Simulation summary

PbSnTe₂ (P4/mmm)
functional: r²SCAN
calculated Eg: 0.22 eV

Ga₂Al₄P₃Sb₃ (P4̄m2)
functional: PBEsol+D3
CBM effective mass: 0.14 m0

MgCd₂Zn₃Te₆ (P3m1)
functional: GW (G₀W₀@r2SCAN)
calculated direct gap Eg,dir: 2.062 eV

ScVTa2O8 (P2), +3% biaxial strain in the (001) plane
functional: r²SCAN
net magnetization: 0.17 Bohr magnetons per atom

Sn3Si2GeN8 (Cm)
functional: HSE06
CBM effective mass: 0.26 m0

CCl₃F₃Si (C2/m), under 6 GPa pressure
functional: optB88-vdW
cell volume per atom: 16.0 Å³ per atom
measured: CCl3F3Si (C2/m) at ambient pressure: volume 21.24 Å³/atom (diffraction)

IrCu2Ni (I4/mmm)
functional: r²SCAN
mean Fermi velocity ⟨vF⟩: 2.181 10⁵ m/s
spin polarisation near the Fermi level: -61.03 %
highest spin magnetic moment among all atomic sites: 0.620 μ_B

Cd₃SnSe₂Te₂ (P4mm)
functional: HSE06
calculated Eg: 0.00 eV